First-principles data

Formula  Symmetry  Theory  Remark  Highest zone-center phonon [cm⁻¹]  expt.
IrSbS  Pca21  r2SCAN  without LO-TO splitting  364  -
trigonal BaY6Si3B6O24F2  P3m1  r2SCAN  without LO-TO splitting  1119  -
hexagonal barium nonahydridorhenate  P63/mmc  r2SCAN  without LO-TO splitting  2130  highest zone-centre phonon 1991 cm⁻¹ (powder, Raman spectroscopy)
MgAl4S7  Pmn21  r2SCAN  without LO-TO splitting  533  -
orthorhombic Mg2VO3  Immm  r²SCAN+U  without LO-TO splitting  536  -
Zr2MoO6  P-1  r²SCAN+U  without LO-TO splitting  778  -
wurtz-stannite Cu2MnSiS4  -  r2SCAN  without LO-TO splitting  512  -
monoclinic Ta2VO6  C2/m  r²SCAN+U  without LO-TO splitting  846  -
rhombohedral zinc triflate  R-3  r²SCAN+rVV10  without LO-TO splitting  1219  -
trigonal GaGeO3  P-31m  r2SCAN  without LO-TO splitting  797  -
orthorhombic SrMgZn2F8  Cmmm  r2SCAN  has imaginary modes; without LO-TO splitting  511  -
tetragonal potassium hexafluoroniobate  P42/mcm  r2SCAN  has imaginary modes; without LO-TO splitting  688  -
Mg4CdTe5  P3m1  r²SCAN+rVV10  without LO-TO splitting  286  -
monoclinic rubidium pentahydrogen diphosphate  C2/c  r2SCAN  has imaginary modes; without LO-TO splitting  3101  -
orthorhombic La3MoO7  Pmn21  r²SCAN+U  has imaginary modes; without LO-TO splitting  732  -
CaNbF6  P-1  r2SCAN  without LO-TO splitting  643  -
orthorhombic potassium lead hexanitrocuprate(II)  Fmmm  r2SCAN  without LO-TO splitting  1391  -
cubic Lu2CdS4  Fd-3m  r2SCAN  without LO-TO splitting  349  -
Co2Mn3O8  Pmn21  r²SCAN+U  without LO-TO splitting  721  -
tetragonal La2ZrN2Se2  I4/mmm  r2SCAN  has imaginary modes; without LO-TO splitting  521  -
ZnBe2S3  Fdd2  r2SCAN  without LO-TO splitting  609  -
orthorhombic Ag2GeSe2S  Cmc21  r²SCAN+rVV10  without LO-TO splitting  340  -
Na2MnP5O15  P21/m  r²SCAN+U  without LO-TO splitting  1306  -
β-K2Hg3Ge2S8  -  r²SCAN+rVV10  without LO-TO splitting  417  -